First-principles data

[GGA-PBEsol] Cu2CdSnO4 (C2/m), -1% isotropic strain within the (001) plane: longest distance from O to its first shell of neighbours = 2.259 Å, strain normal to the (001) plane = 1.123 %
[LDA] FeCoPt (C2/m): volume = 12 Å³/atom
[LDA] CuAu-ordered GaAlAs2 (P-4m2), -1% uniaxial strain along [001] (remark: doubtful): mean electronic relative permittivity = 11.44
[GGA-PBE] AgAl (Pmmn), +1.2% isotropic strain within the (010) plane: volume = 17 Å³/atom; vs lab value: unstrained AgAl (R-3m): volume = 17.18 Å³/atom (diffraction)
[GGA-PBEsol] La5Pb3Br (P63/mcm), at the lattice parameters of La5Pb3Cl: density of states within about 0.4 eV of the Fermi level = 0.871 states/eV per atom
[PBEsol+D3(BJ)] NaCuSe (P4/nmm), +2.4% [110] uniaxial strain (remark: without LO-TO splitting): highest zone-center phonon frequency = 224 cm-1
[GFN1-xTB (tight binding)] GeSi9 (I-4m2): calculated smallest direct gap = 0.462 eV
[r²SCAN] TiNbCN (R3m): formation energy = -1.3 eV/atom
[PET-OMat-S+D3(BJ) (machine-learned potential)] NaGe3P3 (Pmc21), -2% isotropic strain within the (001) plane: volume = 21 Å³/atom; vs lab value: unstrained NaGe3P3 (Pmc21): volume = 22.51 Å³/atom (93 K, diffraction)
[HSE06@PBE] ZnAl2P2I2 (C2): calculated smallest direct gap = 2.313 eV
[GGA-PBE] InGaScAlO6 (Cm), -0.75% isotropic strain within the (001) plane: mean electron effective mass = 0.34 m_e
[LDA] MnCo (Pm-3m): net magnetic moment = 2.0 μB/atom
[GGA-PBE] WVO4 (P2/c): density = 7.510 g/cm³, mean distance to the nearest neighbour = 1.945 Å, lattice constant a = 4.614 Å, lattice constant b = 5.670 Å, lattice constant c = 5.051 Å, β of the conventional cell = 90.44 °
[HSE06@PBE] SnSiO4 (Pc), -2% isotropic strain within the (001) plane: calculated band gap = 4.5 eV
[HSE06+D3(BJ)] InGaSe2, atomically thin sheet, uniaxial strain εyy = -0.8%, y in-plane and ⊥ shortest lattice vector (remark: doubtful: the step to a band edge, which was taken from another method's bands, may not hold here): calculated band gap = 2.3 eV
[r²SCAN+rVV10] PbO (Pmn21), +1.5% biaxial (010) strain at constant perpendicular cell length: energy relative to the unstrained cell = 1.660 meV/atom, mean in-plane stress, positive in tension = 1.302 GPa
[r²SCAN] wurtzite GaAs (P63mc), at 2 GPa: calculated smallest direct gap = 1.174 eV; vs lab value: GaAs (F-43m) at ambient pressure: band gap = 1.42 eV (300 K, bulk)
[GGA-PBE] CuO (P42/mmc) (remark: without LO-TO splitting): highest zone-center phonon frequency = 517 cm-1; vs lab value: CuO (monoclinic (tenorite), C2/c): highest zone-centre phonon = 625 cm⁻¹ (powder, 300 K, Raman spectroscopy)
[GGA-PBEsol] CuAu-ordered InGaSb2 (P-4m2): density = 5.638 g/cm³, mean distance to the nearest neighbour = 2.706 Å, lattice constant a = 4.462 Å, lattice constant c = 6.333 Å, shortest distance from Ga to another atom = 2.674 Å
[GGA-PBEsol] InAl2N3 (P63mc), strained +3.38% in shear between [1-100] and [0001]: energy relative to the unstrained cell = 3.057 meV/atom, shear stress = 2.402 GPa
[GGA-PBEsol] HfSnO4 (Cmmm), +1.2% [100] uniaxial strain: energy relative to the unstrained cell = 1.706 meV/atom, uniaxial stress, positive in tension = 3.984 GPa
[GGA-PBE] HfZr2Ni3Al3 (Amm2), +1.5% isotropic strain within the (001) plane: longest distance from Hf to its first shell of neighbours = 3.030 Å, strain normal to the (001) plane = -1.406 %
[EAM (force field)] WAl5 (P6322): volume = 17 Å³/atom
[GGA-PBEsol] TlLuS2 (R-3m), -1% [0001] uniaxial strain: mean transverse strain = 0.290 %